Computed values

When VSiCSn (space group P3m1) is calculated with PBEsol, the magnetic moment is 0.8 Bohr magnetons per atom. We ran PBEsol on orthorhombic AuPdCoFe (space group Pmmm) and found that its magnetic moment is 1.3 Bohr magnetons per atom. When monoclinic MnCdS2 (space group C2/m) ((001) biaxial strain, ε = +3%) is calculated with PBEsol, the magnetic moment is 0.0 Bohr magnetons per atom. When tetragonal FeMnO2 (space group I4_1/amd) is calculated with PBEsol, the magnetic moment is 2.1 Bohr magnetons per atom. We ran PBEsol on tetragonal Pt6CoHf (space group P4/mmm) and found that its magnetic moment is 0.0 Bohr magnetons per atom. When cubic FeSi (space group P2_13) (at the lattice parameters of RuSi) is calculated with PBE, the magnetic moment is 0.5 Bohr magnetons per atom. When unstrained FeSi (phase not stated) is measured, the saturation moment per atom is 0.1 μB (5 K, disordered alloy, per Fe atom, magnetisation measurements). We ran PBEsol on tetragonal Ni6FeMn (space group P4/mmm) and found that its magnetic moment is 1.2 Bohr magnetons per atom. We ran PBE on tetragonal PdFe2 (space group I4/mmm) and found that its magnetic moment is 1.9 Bohr magnetons per atom. We ran PW91 on NiAs-type FeS (at the lattice parameters of FeSe) and found that its magnetic moment is 1.5 Bohr magnetons per atom. When orthorhombic ReFe6Ca4O16 (space group Fmm2) is calculated with r2SCAN, the magnetic moment is 0.0 Bohr magnetons per atom. We ran HSE06 on orthorhombic MnS (space group Cmc2_1) (+1.5% [100] uniaxial strain) and found that its magnetic moment is 0.0 Bohr magnetons per atom. When orthorhombic Cr2OSeI2 (space group Pmm2) (at the lattice parameters of Cr2OSI2) is calculated with r2SCAN+rVV10, the magnetic moment is 1.0 Bohr magnetons per atom. We ran PBE+D3(BJ) on monoclinic PtVSe2Te2 (space group P2/m) (at the lattice parameters of TaPtSe2Te2) and found that its magnetic moment is 0.2 Bohr magnetons per atom. When monoclinic CoIr2Ru (space group C2/m) ((001) biaxial strain, ε = +0.8%) is calculated with WC, the magnetic moment is 0.3 Bohr magnetons per atom. When CaMnSO2 (space group P4/mmm) (at 6 GPa) is calculated with LDA, the magnetic moment is 0.0 Bohr magnetons per atom. We ran LDA on monoclinic Ni5Pt (space group P2/m) and found that its magnetic moment is 0.6 Bohr magnetons per atom. When Ni3Pd (space group Pmm2) is calculated with WC, the magnetic moment is 0.6 Bohr magnetons per atom. When Ni0.75Pd0.25 (alloy, Fm-3m) is measured, the saturation moment per atom is 0.59 μB. We ran HSE03 on rhombohedral LaSb2FeO6 (space group R3) (under 7.5 GPa) and found that its magnetic moment is 0.5 Bohr magnetons per atom. We ran PBE+U on monoclinic RhNiMg2O5 (space group Cc) and found that its magnetic moment is 0.3 Bohr magnetons per atom. We ran revPBE on tetragonal MnCaSi (space group P4/nmm) (+1.5% [001] uniaxial strain) and found that its magnetic moment is 0.7 Bohr magnetons per atom. We ran PBE on orthorhombic Mn5La4As8 (space group Amm2) and found that its magnetic moment is 0.2 Bohr magnetons per atom. When magnetite (Fe3O4) (space group Fd-3m) (-1.2% biaxial strain in the (001) plane) is calculated with PBE (remark: not the ground state), the magnetic moment is 1.9 Bohr magnetons per atom. As measured, unstrained Fe3O4 (inverse spinel, Fd-3m) has a saturation moment per atom of 0.586 μB (low temperature). We ran PBEsol on trigonal Co8NbAl2Ti (space group P3m1) (remark: doubtful) and found that its magnetic moment is 0.4 Bohr magnetons per atom. We ran PBEsol on rhombohedral FeBiO3 (space group R3c) ((0001) in-plane biaxial strain of +1.5%, no out-of-plane cell relaxation) (remark: not the ground state) and found that its magnetic moment is 0.7 Bohr magnetons per atom. In experiments on FeBiO3 (perovskite), the saturation moment per atom is 0.01 μB (in a saturating field, 5 K, weak ferromagnetism of canted antiferromagnet, epitaxial film, SQUID magnetometry).